DFT results

formula & symmetry & case & theory & remark & result & measured \\
\hline
Li2CuSn & F-43m & - & PET-MAD-S 1.6 (machine-learned potential) & - & formation energy -0.34 eV/atom & - \\
SrSi2 & P4332 & - & r2SCAN & - & Hill-averaged Poisson ratio 0.266; polycrystalline longitudinal sound velocity 5.694 km/s; speed of sound (shear waves, polycrystal) 3.215 km/s; Debye temperature from elastic constants 372.8 K & Debye temperature = 380 K (polycrystal, from elastic constants, quoted from Hashimoto et al.) \\
Ta2O5 & Pmmn & -1% uniaxial strain along [001] & r2SCAN & - & energy relative to the unstrained structure 1.520 meV atom⁻¹; σ$_{uniaxial}$ (tensile > 0) -3.963 GPa & - \\
monoclinic LuH$_2$Se$_2$Cl & P2$_1$/m & - & mBJ & - & calculated smallest direct gap 2.896 eV & - \\
cubic KRbAgRhF$_6$ & F$\bar{4}$3m & - & PBEsol & - & effective mass of electrons 0.91 m0 & - \\
Na2ZnSiS2Se2 & Fmm2 & - & r2SCAN & doubtful & directionally averaged hole effective mass (harmonic mean) 0.947 m0 & - \\
monoclinic Pb$_2$MgSnSe$_4$ & P2/m & cell parameters taken from Pb$_2$CdSnSe$_4$ & r2SCAN & - & calculated electronic band gap 0.16 eV & - \\
rhombohedral LiRhO$_2$ & R3m & - & r2SCAN & - & formation energy -1.40 eV/atom & - \\
LiIr & P-6m2 & - & vdW-DF & doubtful & average v$_F$ 4.679 10⁵ m/s & - \\
cubic Au$_7$Pt & Fm$\bar{3}$m & - & PET-OMAD-S (machine-learned potential) & - & polycrystalline longitudinal sound velocity 3.261 km/s; speed of sound (shear waves, polycrystal) 1.114 km/s; Debye temperature from elastic constants 147.7 K & - \\
wurtzite AlAs & P63mc & at 1 GPa & PBEsol & - & wavenumber of the lowest-lying optical phonon at the Brillouin zone centre (negative if imaginary) 65.33 cm⁻¹; lattice thermal conductivity (κ$_{xx}$ + κ$_{yy}$ + κ$_{zz}$)/3 at room temperature 58.73 W m⁻¹ K⁻¹; κ$_L$ (⊥ c, 300 K) 58.27 W m⁻¹ K⁻¹; lattice thermal conductivity κ$_L$ along c at room temperature 59.65 W m⁻¹ K⁻¹; κ$_l$,avg (300 K, no isotope scattering) 58.73 W m⁻¹ K⁻¹ & AlAs (F-43m) at ambient pressure: thermal conductivity = 84 W/(m K) (bulk, approximate value); AlAs (sphalerite, F-43m) at ambient pressure: thermal conductivity = 84 W/(m K) (300 K); AlAs (zincblende, F-43m) at ambient pressure: thermal conductivity = 0.91 W/(cm K), or 91 W/(m K) (300 K) \\
orthorhombic GeSiO$_4$ & Cmmm & -1% equibiaxial strain in (001) & PBEsol & - & energy relative to the unstrained structure 2.757 meV atom⁻¹; mean in-plane stress σ$_∥$ (positive = tensile) -4.741 GPa & - \\
triclinic Sb$_2$Te$_2$SeS & P$\bar{1}$ & - & r2SCAN & doubtful: this method may have relaxed the cell to another structure than the given one & formation energy -0.16 eV/atom & - \\
RbLi2AsBr6 & R-3, No. 148 & lattice parameters set to RbLi2SbBr6 values & PBE0 & - & calculated electronic band gap 4.56 eV & - \\
Ti3C2N & P-3m1 & on the lattice of Zr3C2N & HSEsol+SOC & - & calculated electronic band gap 0.00 eV & - \\
monoclinic NaCu$_2$Ag$_3$Cl$_6$ & C2 & - & PET-OMat-S (machine-learned potential) & - & formation energy -0.78 eV/atom & - \\
AuSnSb & Pmn21 & - & r2SCAN & - & V/N 25.8 Å³/atom & - \\
trigonal PbCdSnS$_3$ & P3m1 & - & WC & - & calculated smallest direct gap 0.425 eV & - \\
orthorhombic VRh$_2$Ir & Ama2 & - & PET-OMat-S (machine-learned potential) & - & G$_{Hill}$ 135.9 GPa; Young's modulus (Voigt–Reuss–Hill average) 348.6 GPa; Hill-averaged Poisson ratio 0.282; polycrystalline longitudinal sound velocity 5.761 km/s; speed of sound (shear waves, polycrystal) 3.174 km/s; Debye temperature from elastic constants 438.9 K & - \\
trigonal CsInRuH$_6$ & P312 & - & r2SCAN & - & wavenumber of the lowest-lying optical phonon at the Brillouin zone centre (negative if imaginary) 36.58 cm⁻¹ & - \\
tetragonal DyTi$_2$Co$_2$ & I4/mmm & uniaxial strain ε = -1.5% along [100] & BEEF-vdW & - & magnetization M 0.96 Bohr magnetons per atom & - \\
rhombohedral In$_2$Al$_3$P$_4$As & R3m & - & PET-OMat-S (machine-learned potential) & - & bulk elastic modulus 68 GPa & - \\
cubic MgZrAuZn & F$\bar{4}$3m & - & PBEsol+SOC & - & wavenumber of the lowest-lying optical phonon at the Brillouin zone centre (negative if imaginary) 102.3 cm⁻¹ & - \\
rhombohedral K$_2$TlAsCl$_6$ & R3 & - & r²SCAN+D4 & - & wavenumber of the lowest-lying optical phonon at the Brillouin zone centre (negative if imaginary) 46.49 cm⁻¹; direction-averaged optical dielectric constant 3.627; long-wavelength index of refraction (isotropic average) 1.904 & - \\
tetragonal In$_5$As$_4$Sb & I$\bar{4}$m2 & - & PET-OMat-S (machine-learned potential) & - & bulk elastic modulus 45 GPa & - \\
Li7P & Fm-3m & - & PET-MAD-S 1.6 (machine-learned potential) & - & G$_{Hill}$ 13.52 GPa; Young's modulus (Voigt–Reuss–Hill average) 34.80 GPa; elastic constant C$_{11}$ 36.60 GPa; elastic constant C$_{12}$ 22.58 GPa; elastic constant C$_{44}$ 20.93 GPa; Hill-averaged Poisson ratio 0.287 & - \\
rhombohedral PbZrO$_3$ & R$\bar{3}$ & - & r2SCAN & - & formation energy -2.68 eV/atom & - \\
rhombohedral Tl$_2$CdPbBr$_6$ & R3 & - & LDA & - & calculated electronic band gap 2.06 eV & - \\
monoclinic KTlCu$_4$Nb$_2$S$_8$ & Pm & -2% equibiaxial strain in (100) & DD-RSH-CAM+SOC & - & calculated electronic band gap 2.88 eV & - \\
MgCrCl6 & R-3 & - & MACE-MPA-0 (machine-learned potential) & without LO-TO splitting & maximum zone-center phonon frequency (no LO-TO splitting) 296 cm⁻¹ & - \\
tetragonal Cs$_2$HgSiSe$_4$ & I$\bar{4}$ & - & r2SCAN & doubtful & directionally averaged hole effective mass (harmonic mean) 1.833 m0 & - \\
Heusler MnCo$_2$Sn & - & +1.5% equibiaxial strain in (001) & HSE06 & - & calculated electronic band gap 0.00 eV & - \\